Compound; Space group; System; Theory; Remark; Volume [Å³ per atom]; experimental value
Ga5Al3P5As3; P3m1; -; DFT (LDA); -; 20.7; -
Pb3Sn3S2Se4; P-3m1; -; DFT (r2SCAN); -; 27.4; -
SnSiGe2; Pmm2; at 3 GPa; MS0; -; 23.9; -
Tl2MgSiSe4; I-42m; biaxial ε_∥ = +2%, (001) plane; PET-OMAD-S (machine-learned potential); -; 26.4; -
wolframite-type TaGaO4; -; biaxial ε_∥ = -1.2%, (001) plane; DFT (PBEsol); -; 10.5; -
Fe3Mn; Pm-3m; -; DFT (r2SCAN); -; 12.8; -
TiHgO3; R-3; -; hybrid DFT (HSE06); -; 12.3; -
SnMgNa2Te4; P2/m; -; DFT (r2SCAN); -; 29.8; -
Cs2ZrBrCl5; Cm; -; PET-OMAD-S (machine-learned potential); -; 31.0; -
HgPb3STe3; R3m; -; hybrid DFT (HSE06); -; 30.8; -
Ca2VO3; Immm; +1.6% uniaxial strain along [010]; DFT (r2SCAN); -; 12.4; -
TaMo4N5; Amm2; -; AM05; -; 10.0; -
AlIn2PAs2; Cm; -; DFT (r2SCAN); -; 25.5; -
Al3PO7; R3m; -; AM05; -; 10.2; -
TaGe; Cmcm; -; MACE-MPA-0 (machine-learned potential); doubtful: it relaxed to a cell whose proportions differ from the given one's by over 8%; 16.7; -
Ga2AuLa3; P4/mmm; -; hybrid DFT (HSE06); -; 27.0; -
Al3GaGd; Fmm2; -; DFT (PBEsol); -; 19.2; -
high-pressure clinoenstatite (MgSiO3); -; -; PET-MAD-S 1.6 (machine-learned potential); -; 10.1; MgSiO3 (Pbca): volume 10.43 Å³/atom (diffraction)
RuMo2Nb3; P4/mmm; -; optB88-vdW; -; 16.5; -
ZrHfCa2P4; P2/m; -; BEEF-vdW; -; 21.2; -
NbNiSi; P4/nmm; -; DFT (r2SCAN); -; 13.5; -
Ni2IrLa2; Immm; -; hybrid DFT (HSE06); -; 19.6; -
Al3AsSb2; P3m1; pressurized to 2 GPa; PET-OMAD-S (machine-learned potential); -; 26.1; -
Ta2HfSc3P6; C2/m; -; HSEsol; -; 16.9; -
Ga4InSb5; R3m; pressurized to 4.5 GPa; DFT (r2SCAN); -; 27.9; -
LaAu4In2; I4/mmm; -; DFT (PBEsol); -; 20.6; -
Tl3Ca3SeS2Cl3; Cm; -2% strain applied along the [100] axis; rVV10; -; 28.4; -
NiRuLaP2; I-4m2; -; DFT (r2SCAN); -; 17.1; -
VCuO3; Cmcm; -; PET-OMat-S (machine-learned potential); -; 14.3; -
BiTi2Sb3; Fmm2; -; PET-MAD-S 1.6 (machine-learned potential); -; 22.5; -
Hf2C; P4_2/mnm; -; PET-OMat-S (machine-learned potential); -; 16.4; -
Zn2HgCd2S5; R3m; -; hybrid DFT (HSE06); -; 23.3; -